DFT results

crystal & symmetry & system & functional & remark & result & experiment \\
\hline
monoclinic IrV$_3$O$_8$ & C2/m, No. 12 & - & MS2 & doubtful: it includes the strain energy of another functional's geometry & formation energy -2.11 eV per atom & - \\
triclinic Na$_2$CrGe$_3$O$_9$ & P1, No. 1 & - & PBE+U & - & largest spin moment on one atom 2.160 μB & - \\
CaCu5-type LaCo$_5$ & P6/mmm, No. 191 & - & rev-vdW-DF2 & - & density of states within about 0.2 eV of the Fermi level 1.635 states/eV per atom; spin polarisation near the Fermi level -79.38 %; largest spin moment on one atom 1.427 μB & ordered moment = 1.76 μB (for Co, 293 K, time-of-flight neutron powder diffraction) \\
InGa2AlO6 & Cm & at 12 GPa & PW91 & - & electron effective mass 0.25 electron masses & - \\
C5Si & P3m1 & +0.75% biaxial strain in the (0001) plane & GGA-PBEsol & - & hole mass (harmonic mean over directions) 0.524 m_e; energy relative to the unstrained cell 1.886 meV/atom; mean in-plane stress, positive in tension 5.765 GPa & - \\
orthorhombic As$_3$Fe$_2$AlO$_9$ & Cmmm, No. 65 & - & GGA-PBEsol & - & magnetic moment 0.33 μB per atom & - \\
triclinic ordered InAl$_{0.5}$Ga$_{0.5}$S$_3$ & P1, No. 1 & - & GGA-PBE & - & calculated smallest direct gap 1.523 eV & - \\
NaBiSn2O6 & P4mm & on the lattice of NaBiTi2O6 & GGA-PBE & - & electron effective mass 0.35 electron masses & - \\
orthorhombic Zn$_3$PAs & Cmme, No. 67 & pressurized to 16 GPa & GGA-PBEsol & - & density of states within about 0.4 eV of the Fermi level 0.169 states/eV per atom & - \\
tetragonal CrNbO$_4$ & I-4m2, No. 119 & +0.5% biaxial strain parallel to (110) & r²SCAN & - & lattice constant a 3.899 Å; lattice constant c 9.513 Å; density 4.798 g/cm³; mean distance to the nearest neighbour 1.981 Å; shortest distance from O to its first shell of neighbours 1.975 Å; longest distance from O to its first shell of neighbours 2.007 Å & - \\
SnO & - & two-dimensional (2D) nanosheet, uniaxial strain ε$_{yy}$ = +2.25%, y in-plane and ⊥ shortest lattice vector & PET-OMat-S (machine-learned potential) & - & energy relative to the unstrained cell 0.068 meV/atom; uniaxial stress, positive in tension 0.103 N/m & - \\
monoclinic BaPI & Cc, No. 9 & - & GGA-PBEsol & - & lattice constant a 9.984 Å; lattice constant b 4.933 Å; lattice constant c 9.412 Å; density 4.689 g/cm³; mean distance to the nearest neighbour 2.851 Å; β of the conventional cell 115.6 ° & - \\
Sn$_2$PtS$_4$Se$_2$ & - & two-dimensional (2D) nanosheet, biaxially strained in plane by -0.8% & GGA-PBE & - & energy relative to the unstrained cell 1.407 meV/atom; mean in-plane stress, positive in tension -0.720 N/m & - \\
ordered Hf$_{0.5}$Zr$_{0.5}$SnSe$_4$ & - & two-dimensional (2D) nanosheet & r²SCAN & - & electron effective mass 0.60 electron masses & - \\
hexagonal Gd$_3$CoPd$_2$Ga$_3$ & P-6, No. 174 & - & PBE+U & - & volume 19.7 Å³ per atom & - \\
LaYAl2O6 & Fm-3m & - & GGA-PBEsol & - & elastic constant C44 156.8 GPa; Poisson's ratio (Hill average) 0.223; longitudinal speed of sound in a polycrystal 8.170 km/s; transverse speed of sound in a polycrystal 4.878 km/s; elastic Debye temperature 737.5 K & - \\